Within HSE06+D3, chalcopyrite GaCuTe2 (I-42d, no. 122) is found to have a C33 of 84.7 GPa, a C44 of 38.3 GPa and a C66 of 38.3 GPa. B2 CoTi was studied in B3LYP, where its C33 equals 264 GPa, its C44 equals 97.4 GPa and its C66 equals 97.4 GPa. As measured, it has a C44 of 68 GPa (rectangular parallelepiped resonance). brownmillerite Fe2Ca2O5 was studied in optB88-vdW, where its C33 equals 198 GPa, its C44 equals 59.6 GPa and its C66 equals 56.8 GPa. α-Al2O3 was studied in DFT (PBE), where its C33 equals 452 GPa, its C44 equals 130 GPa and its C66 equals 149 GPa. Measurements on it find a C33 of 497 GPa (sapphire, 293 K), a C44 of 147 GPa (sapphire, single crystal) and a C66 of 170.5 GPa (corundum, single crystal). Within vdW-DF-cx, cubic Cr3Si (Pm-3n, no. 223) is found to have a C33 of 512 GPa, a C44 of 149 GPa and a C66 of 149 GPa. In experiments on it, the C44 is 129 GPa. alpha-Mg2SiO4 was studied in optB88-vdW, where its C33 equals 316 GPa, its C44 equals 78.2 GPa and its C66 equals 65.0 GPa. Within PBE+D3, fcc PdH is found to have a C33 of 229 GPa, a C44 of 67.5 GPa and a C66 of 67.5 GPa. beta-GaS (P63/mmc) was studied in revPBE+D3, where its C33 equals 57.7 GPa, its C44 equals 14.0 GPa and its C66 equals 42.3 GPa. When GaS (P63/mmc) is measured, the C33 is 36 GPa, the C44 is 8.1 GPa (β, single crystal, Brillouin scattering) and the C66 is 44.3 GPa (Brillouin scattering by Polian et al.). Within r2SCAN meta-GGA, zincochromite (Cr2ZnO4) is found to have a C33 of 280 GPa, a C44 of 90.0 GPa and a C66 of 90.0 GPa. diamond-cubic Ge (Fd-3m) was studied in HSE06 hybrid DFT, where its C33 equals 128 GPa, its C44 equals 68.8 GPa and its C66 equals 68.8 GPa. In experiments on Ge (Fd-3m), the C44 is 66.7 GPa (diamond, 298 K). orthorhombic Mn2SiO4 (Pnma, no. 62) was studied in revPBE, where its C33 equals 213 GPa, its C44 equals 34.9 GPa and its C66 equals 17.5 GPa. hexagonal CrH (P63/mmc, no. 194) was studied in revPBE+D3, where its C33 equals 526 GPa, its C44 equals 218 GPa and its C66 equals 154 GPa.